Computed values

## Sr2Ag6Sn in P-3m1, (11-20) slab, film thickness 11.9 Å
r2SCAN+D3(BJ)-ATM results
work function φ: 3.7 eV

## cobaltite (cobalt arsenic sulfide)
MACE-MPA-0 (machine-learned potential) results
atomic volume: 15 A^3/atom
expt.: volume 14.51 Å³/atom (diffraction)